We ran r2SCAN on Pt4Cu5 (space group I4/mmm) and found that its ΔEf is -0.1 eV/atom.

Experimentally, LiN3 (C2/m) has a formation enthalpy of 10.79 kJ/mol (thermochemical measurement). We ran r2SCAN on LiN3 (space group C2/m) and found that its ΔEf is -0.2 eV/atom.

When Cs3Na2Ti8O18 (space group Pm) is calculated with r2SCAN, the ΔEf is -3.0 eV/atom.

We ran r2SCAN on SmYV2O6 (space group P2_1/m) and found that its ΔEf is -3.3 eV/atom.

We ran r2SCAN on Hf4Ir2Pd2Sn2SbAs (space group R3m) and found that its ΔEf is -0.9 eV/atom.

We ran r2SCANh on Zn16Al15Ge2As15S16 (space group R3m) and found that its ΔEf is -0.8 eV/atom.

We ran r2SCAN on Cd8Be3O11 (space group Cc) and found that its ΔEf is -1.6 eV/atom.

We ran r2SCAN on AgZn6AlTe2S6 (space group Fmm2) and found that its ΔEf is -0.8 eV/atom.